{"compound": "CrW2CN2", "space_group": "I4/mmm", "method": "v2-sregTM", "theoretical energy band gap [eV]": 0.00}
{"compound": "tetragonal Ba4Zr3S10", "space_group": "I4/mmm, #139", "method": "PBE0", "average volume per atom [Å^3/atom]": 26.3}
{"compound": "monoclinic Y2Mn2Ga2B", "space_group": "C2/m, #12", "method": "HISS", "remark": "doubtful: it relaxed to a cell whose proportions differ from the given one's by over 8%", "average volume per atom [Å^3/atom]": 16.8}
{"compound": "zinc-blende ZnPo", "method": "B3LYP", "average volume per atom [Å^3/atom]": 33.6, "expt.": "volume 31.39 Å³/atom (diffraction)"}
{"compound": "tetragonal CrRh5", "space_group": "P4/mmm, #123", "system": "under uniaxial strain of -2.4% in the [100] direction", "method": "r2SCAN+rVV10", "density of states within about 0.2 eV of the Fermi energy [states/eV per atom]": 1.078}
{"compound": "Co2Cu3NiAl6", "space_group": "Pm", "system": "+1.5% uniaxial strain along [001]", "method": "DFT (r2SCAN)", "average volume per atom [Å^3/atom]": 12.2}
{"compound": "rhombohedral KNa2YCl6", "space_group": "R3, #146", "system": "+1.5% isotropic strain within the (0001) plane", "method": "DFT-PBEsol", "strain energy [meV atom⁻¹]": 0.656, "average in-plane stress (tensile positive) [GPa]": 0.460}
{"compound": "trigonal MoRuIrO6", "space_group": "P-3m1, #164", "system": "P-3m1 ordered phase, 0% dissimilar pairs", "method": "DFT-PBEsol", "density of states within about 0.4 eV of the Fermi energy [states/eV per atom]": 0.353, "spin polarization ratio near the Fermi energy [%]": -22.62, "largest local magnetic moment (spin contribution) [μ_B]": 1.674, "relative energy E_rel (reference: P3m1 ordering) [meV atom⁻¹]": -0.655}
{"compound": "TiCoCu", "space_group": "Cmcm", "method": "MACE-MPA-0 (machine-learned potential)", "bulk modulus B0 [GPa]": 148}
{"compound": "rhombohedral Ca4PdSe6", "space_group": "R-3c, #167", "method": "HSE06@PBE", "theoretical energy band gap [eV]": 0.54}
{"compound": "triclinic CaAuF5", "space_group": "P-1, #2", "method": "DFT-PBEsol", "remark": "doubtful", "electron band mass [mₑ]": 3.70}
{"compound": "bcc sulfur(VI) fluoride", "space_group": "Im-3m, #229", "system": "pressure: 4 GPa", "method": "G0W0+BSE", "binding energy E_bind of the lowest momentum-direct exciton [eV]": 4.251, "energy of the first bright exciton [eV]": 10.84, "refractive index at 589 nm including excitonic effects": 1.361}
{"compound": "rhombohedral BiGa2FeO6", "space_group": "R3, #146", "system": "cell parameters taken from BiIn2FeO6", "method": "PBEsol+SOC", "magnetic moment [Bohr magnetons per atom]": 0.50}
{"compound": "ZrCoSi", "space_group": "Pnma", "system": "+2.4% biaxial strain in the (010) plane, other dimensions held", "method": "SevenNet-0 (machine-learned potential)", "strain energy [meV atom⁻¹]": 18.45, "average in-plane stress (tensile positive) [GPa]": 7.835}
{"compound": "monoclinic BiSbSeTe2", "space_group": "C2, #5", "method": "DFT-PBEsol", "average volume per atom [Å^3/atom]": 30.5}
{"compound": "tetragonal BaYFe2O5", "space_group": "P4/mmm, #123", "method": "hybrid DFT (HSE06)", "remark": "not the ground state", "average volume per atom [Å^3/atom]": 12.8, "expt.": "volume 12.95 Å³/atom (diffraction)"}
{"compound": "cubic Y2Pt6B", "space_group": "Fm-3m, #225", "method": "hybrid DFT (HSE06)", "lowest zone-centre optic mode frequency (negative when imaginary) [cm^-1]": 73.63}
{"compound": "rhombohedral CsCrTe2", "space_group": "R3m, #160", "method": "DD-r2SCANH", "magnetic moment [Bohr magnetons per atom]": 0.75}
{"compound": "rhombohedral TaV3O8", "space_group": "R-3, #148", "method": "vdW-DF-C09", "density of states within about 0.4 eV of the Fermi energy [states/eV per atom]": 0.587, "spin polarization ratio near the Fermi energy [%]": 98.19, "largest local magnetic moment (spin contribution) [μ_B]": 1.329}
{"compound": "trigonal elemental sulfur (S)", "space_group": "P3221, #154", "system": "under uniaxial strain of +1% in the [0001] direction", "method": "PET-OMat-S+D3(BJ) (machine-learned potential)", "average volume per atom [Å^3/atom]": 23.5, "expt.": "unstrained S (Fddd): volume 25.32 Å³/atom (diffraction)"}
{"compound": "hexagonal WSSe", "space_group": "P-6m2, #187", "system": "-1% isotropic strain within the (0001) plane", "method": "r2SCAN+D3(BJ)", "unit-cell parameter a [Å]": 3.199, "c-axis lattice parameter [Å]": 12.79, "mass per unit volume [g/cm^3]": 8.638, "mean nearest-neighbor separation [Å]": 2.462, "shortest W–neighbor distance in the first coordination shell [Å]": 2.412, "longest W bond length in the first coordination shell [Å]": 2.512}
{"compound": "tetragonal Li2BrI", "space_group": "P4/mmm, #123", "method": "PBEsol+D3", "formation energy [eV atom⁻¹]": -1.84}
{"compound": "trigonal Rb6OSe2", "space_group": "P-3m1, #164", "method": "MACE-MPA-0 (machine-learned potential)", "formation energy [eV atom⁻¹]": -1.02}
{"compound": "tetragonal UAsS", "space_group": "P4/nmm, #129", "method": "PET-OMat-S (machine-learned potential)", "G_VRH [GPa]": 54.81, "Hill Young's modulus EH [GPa]": 136.9, "elastic stiffness constant C11 [GPa]": 152.8, "elastic stiffness constant C12 [GPa]": 107.4, "elastic stiffness constant C13 [GPa]": 35.73, "elastic stiffness constant C33 [GPa]": 162.1}